With PBEsol, we obtain for Y2Se3 in C2/m (remark: doubtful) an electron effective mass of 0.35 m_0.
With PBEsol, we obtain for AgTlSe in #62 a mean atomic volume of 23 A^3/atom. When AgTlSe (Pnma) is measured, the volume is 25.11 Å³/atom (diffraction).
Calculations on Sc2TiN3 in #164 with HSE06 yield a computed Eg of 0.0 eV.
With MACE-MPA-0 (machine-learned potential), we obtain for Zn3CdO4 in #47 a mean atomic volume of 11 A^3/atom.
Calculations on Ti2MoCu in #123 with SevenNet-0 (machine-learned potential) yield an elastic stiffness constant C44 of 14.00 GPa, a ν_VRH of 0.425, a longitudinal sound velocity vl (polycrystalline) of 4.757 km/s, a transverse wave speed cT in a polycrystalline solid of 1.714 km/s and an elastic-constant Debye temperature TD of 233.7 K.
With LDA, we obtain for B2 CoGa a mean atomic volume of 11 A^3/atom. Experimentally, CoGa (Pm-3m) has a volume of 11.92 Å³/atom (diffraction).
With BEEF-vdW, we obtain for TiTa2Si6 in C222 a density of states within about 0.2 eV of the Fermi energy of 0.249 states/eV per atom.
With r²SCAN-L, we obtain for molybdenum diphosphide in #36 (-1.5% [100] uniaxial strain, lateral dimensions fixed) a density of states within about 0.2 eV of the Fermi energy of 0.168 states/eV per atom, a total energy per atom referenced to zero strain of 3.505 meV per atom and a uniaxial stress σ (positive in tension) of -4.774 GPa.
Calculations on Ti3Mo2Al in P4/mmm with HSE06 yield an enthalpy of formation of -0.2 eV per atom.
With TM, we obtain for Pb4SnSe3Te2 in #160 (remark: doubtful: it includes the strain energy of another functional's geometry) an enthalpy of formation of -0.5 eV per atom.
Calculations on w-boron nitride (uniaxially strained by +1.2% along [11-20]) with PBEsol yield a computed min. direct gap of 8.153 eV. Experiment gives BN (hexagonal (layered), P63/mmc) a smallest direct gap of 6.42 eV (film, 300 K, photocurrent excitation spectroscopy).
With LDA, we obtain for TaB2 in P63/mmc a density of states within about 0.4 eV of the Fermi energy of 0.105 states/eV per atom.
With Stillinger-Weber (force field), we obtain for Hg3ZnTe4 in #38 (at 2 GPa) a mean atomic volume of 31 A^3/atom.
With r2SCAN, we obtain for B5AlN4As2 in #156 (remark: without LO-TO splitting) a top zone-centre optical mode of 1083 cm^-1.
With PBEsol+SOC, we obtain for LiFeCl4 in #82 a net magnetic moment μ of 0.8 μB per atom.
Calculations on As4Se4Br3Cl in #8 with rVV10 yield a bulk modulus B0 of 31 GPa.